cubic perovskite BaSnO3: calculated and measured properties

Debye temperature: calculated: RPBE 468 K; HSE 515.5 K; B3LYP 500 K; r²SCANh 525 K; PBE0 517 K; GGA-PBE 483.8 K; r²SCAN+rVV10 524 K; PBE+D3 494 K; GGA-PBEsol 502.3 K; PET-OMat-S (machine-learned potential) 480.1 K; BEEF-vdW 485 K; r²SCAN 517 K; revPBE+D3 492 K; LDA 517.7 K | measured: 522 K (polycrystal, 95% dense, from elastic constants, ultrasonic pulse-echo sound speeds)
Bulk modulus: calculated: PET-MAD, Reuss's bound at 300 K, on a structure that the potential relaxed and DFT didn't 147 GPa; GGA-PBE 133.1 GPa; PBE0 161 GPa; HSE 159.8 GPa; rigid-ion Morse (force field) 154.1 GPa; r²SCAN, Reuss's bound at 300 K 151 GPa; PBE+D3 142 GPa; BEEF-vdW 130 GPa; r²SCAN+D4 161 GPa; RPBE+D3 126.4 GPa; GGA-PBEsol 150.9 GPa; r²SCAN+rVV10 164 GPa; LDA 166 GPa; r²SCAN 159 GPa | measured: 176 GPa (cubic perovskite, powder, 300 K, high-pressure synchrotron x-ray diffraction); 146 GPa (cubic, ceramic); 145.87 GPa (cubic, ceramic, 298 K, about 95% dense, derived from measured E and G); 145.8 GPa (polycrystal, 95% dense, ultrasonic pulse-echo)
Electronic dielectric constant: calculated: GGA-PBE 5.21; revPBE 5.42; r²SCAN, on the r²SCAN+rVV10 structure 4.31; HSEsol 4.09; AK13 4.183; LDA 4.78; r²SCAN+D3 4.32; PBE0 4.07; r²SCAN0 3.85; r²SCAN 4.35; r²SCAN shifted to the HSE06 gap 4.01; HSE 4.1; GGA-PBEsol 4.96; B3LYP 4.18 | measured: 4.3 (cubic perovskite, single crystal, 300 K, spectroscopic ellipsometry); 3.39 (cubic perovskite, single crystal); 3.3 (cubic perovskite, single crystal)
Direct gap: calculated: vdW-DF3-opt2 1.21 eV; PBE0 3.77 eV; GGA-PBEsol 1.31 eV; G₀W₀@PBE, on the r²SCAN structure 3.02 eV; DD-RSH-CAM with spin-orbit coupling, on the r²SCAN structure 4.02 eV; evGW0 from r²SCAN 3.64 eV; HSE 2.95 eV; r²SCAN 2.04 eV; GW (G₀W₀@PBE) 2.51 eV; SG4 1.35 eV; mTASK, on the r²SCAN structure 2.79 eV; GGA-PBE 0.97 eV; optB88-vdW 0.93 eV; AM05 0.72 eV | measured: 3.5 eV (smallest direct gap, cubic perovskite, approximate); 3.1 eV (smallest direct gap, cubic perovskite, single crystal, optical transmission); 3.57 eV (smallest direct gap, cubic perovskite, single crystal, 300 K, STEM-EELS)
Transverse speed of sound: calculated: MACE-MPA-0 (machine-learned potential) 3.47 km/s; LDA 3.759 km/s; revPBE 3.52 km/s; BEEF-vdW 3.61 km/s; MACE-MPA-0+D3(BJ) (machine-learned potential) 3.53 km/s; CHGNet 0.3.0 (machine-learned potential) 2.796 km/s; AM05 3.64 km/s; revPBE+D3 3.62 km/s; vdW-DF2 3.53 km/s; WC 3.754 km/s; rev-vdW-DF2 3.67 km/s; PBE+D3 3.63 km/s; HSE 3.765 km/s; r²SCAN 3.79 km/s | measured: 3.81 km/s (at 95% of the theoretical density, at room temperature, by ultrasonic pulse-echo, on a sintered polycrystal); 3333 m/s, or 3.333 km/s (cubic, single crystal, 298 K, flux-grown); 3814 m/s, or 3.814 km/s (cubic, ceramic, about 95% dense, ultrasonic pulse-echo); 3.82 km/s (polycrystal, 95% dense, 295 K, ultrasonic pulse-echo)
Electron mobility at 300 K: calculated: AMSET (r²SCAN's bands fitted to HSE06's, with spin-orbit coupling) 180 cm²/(V s) | measured: 150 cm²/(V s) (n-type)